chalcopyrite CdSiAs2 in I-42d, substitutional Ga on the Cd site (Ga_Cd), 25% Ga / DFT-LDA (remark: doubtful: the k-points may have missed a band edge, or a crossing of bands) / computed largest E_g near the Fermi energy: 0.221 eV; vs measured: undoped CdSiAs2 (I-42d): band gap 1.6 eV